Simulation summary

Task: estimate the HSE06 hybrid DFT result for tetragonal ordered CdTe0.2S0.8 [I-4m2].
Answer: volume 27 Å³/atom

Q: What does r2SCAN+rVV10 give for alpha-BaZr(PO4)2 [C2/m]?
A: The volume is 15 Å³/atom.

Task: estimate the HSE06+D3 result for tetragonal ErIO [P4/nmm].
Answer: volume 22 Å³/atom

Task: estimate the r2SCAN+rVV10 result for trigonal Ge2O6Zr [P-31m].
Answer: volume 10 Å³/atom

Q: What does r2SCAN meta-GGA give for RbSbTeO6 [Imma]?
A: The volume is 15 Å³/atom.

Q: What does r2SCAN meta-GGA give for calcium ferrite-type CaAl2O4?
A: The volume is 9 Å³/atom.
Experiment gives CaAl2O4 (P21/c) a volume of 12.76 Å³/atom (diffraction).

Q: What does r2SCAN meta-GGA give for tetragonal Co2Ga3Ti3 [P4/mmm]?
A: The volume is 14 Å³/atom.

Task: estimate the r2SCAN+rVV10 result for triclinic FeP4Si4 [P1].
Answer: volume 16 Å³/atom

Q: What does r2SCANh give for monoclinic Nb12O29 [C2/m]?
A: The volume is 14 Å³/atom.
Measurements on it find a volume of 13.96 Å³/atom (diffraction).

Task: estimate the r2SCAN meta-GGA result for zinc-blende Ge0.5Si0.5.
Answer: volume 21 Å³/atom

Task: estimate the GGA-PBEsol result for hexagonal As2Gd2Ni [P63/mmc].
Answer: volume 20 Å³/atom

Task: estimate the r2SCAN meta-GGA result for tetragonal AcAgOS [P4/nmm].
Answer: volume 20 Å³/atom

Task: estimate the rev-vdW-DF2 result for rhombohedral NY2 [R-3m].
Answer: volume 21 Å³/atom

Q: What does r2SCAN+rVV10 give for cubic pyrochlore scandium digermanate?
A: The volume is 10 Å³/atom.

Q: What does r2SCAN meta-GGA give for cubic Ni6SbZn [Fm-3m]?
A: The volume is 12 Å³/atom.

Task: estimate the r2SCAN+U result for triclinic copper(II) metavanadate [P-1].
Answer: volume 12 Å³/atom